Simulation summary

Calculations on orthorhombic lanthanum scandate with evGW0@PBEsol yield a calculated lowest direct bandgap of 7.221 eV. When it is measured, the band gap is 6.0 eV (onset of optical conductivity).